First-principles data

tetragonal Co2WSi2(100) surface (No. 139), 7.0 Å film
functional: HSE12s
calculated band gap: 0.00 eV

orthorhombic GdLuO3(001) surface (No. 62), 8.4 Å film
functional: DFT-HSE06
calculated band gap: 4.39 eV

cubic Mg8SiSn3(111) surface (No. 221), 3.8 Å film
functional: DFT-HSE06
calculated band gap: 0.82 eV

CaAsP (Pm)
functional: r2SCAN+rVV10
calculated band gap: 0.00 eV

orthorhombic Cs2PdH2(001) surface (No. 58), 16.3 Å film
functional: r2SCAN+SOC
calculated band gap: 1.95 eV

tetragonal AuPb3(100) surface (No. 121), 9.0 Å film
functional: DFT-HSE06
calculated band gap: 0.00 eV
measured: bulk AuPb3 (I-42m): band gap 0 eV (a metal, no gap)

tetragonal Nb2MoGa2(101) surface (No. 127), 9.3 Å film
functional: DFT-HSE06
calculated band gap: 0.00 eV

tetragonal CaMgYZn (No. 99)
functional: r2SCAN+SOC
calculated band gap: 0.00 eV

BaZnSn2 (Cmcm), (001) surface, 7.1 Å film
functional: DFT-HSE06
calculated band gap: 0.00 eV

tetragonal TaNbW2(110) surface (No. 123), 4.5 Å film
functional: vdW-DF3-opt1
calculated band gap: 0.00 eV

PdAg4Sn (C2/m), (010) surface, 4.3 Å film
functional: HSE12s
calculated band gap: 0.00 eV

FeCoPt (P-6m2), (11-20) surface, 8.2 Å film
functional: AM05
calculated band gap: 0.00 eV